DFT results

ordered Cs0.5K0.5H in R3m, rhombohedral; r2SCAN+D4; calculated band gap: 3.15 eV
Ga2S2BrI in Pmm2; r2SCAN0; calculated band gap: 2.60 eV
ordered Cs0.5Rb0.5Sr0.5Ca0.5As in Pmm2, orthorhombic; HISS; calculated band gap: 1.92 eV
scandium aluminum nitride (Sc6AlN7) in Immm, orthorhombic, +1.6% biaxial strain in the (001) plane, other dimensions held; HSE12s; calculated band gap: 1.33 eV
ordered Zn0.75Cd0.25Te in Amm2, orthorhombic; PBEsol+D3; calculated band gap: 1.19 eV
Sr2CdMoO6 in I4/m; HSE06; calculated band gap: 3.82 eV
titanium tin platinum sulfide (TiSnPtS6) in R3, rhombohedral, +2.4% biaxial strain in the (0001) plane; HLE16; calculated band gap: 0.45 eV
niobium molybdenum silicide (NbMo2Si6) in C222, orthorhombic; HSE06; calculated band gap: 0.00 eV
ordered Rb0.5Na0.5LiSe in P4mm, tetragonal, on the lattice of RbNaLi2S2; LDA; calculated band gap: 2.18 eV
cadmium zinc telluride (Cd3Zn4Te7) in R3m, rhombohedral; HSEsol+SOC; calculated band gap: 1.37 eV
iridium tantalum oxide (IrTaO4) in I4_1md, tetragonal; GW (G0W0 from HSE06); calculated band gap: 2.72 eV
ordered Al0.25Ga0.75P0.5As0.25Sb0.25 in Pmm2, orthorhombic; HISS; calculated band gap: 1.52 eV
In4Bi intermetallic in P-3m1, trigonal, +1.6% uniaxial strain along [1-100]; HSE06; calculated band gap: 0.00 eV
TaRuRhNi in Pmmm; HISS; calculated band gap: 0.00 eV
CaF2 in Fm-3m, -2.25% uniaxial strain along [111]; HSE12s; calculated band gap: 9.99 eV [measured: unstrained CaF2 (Fm-3m): band gap 12.0 eV]
ordered Cs0.25K0.25Rb0.5MgAs in I4mm, tetragonal; RS-DDH; calculated band gap: 2.02 eV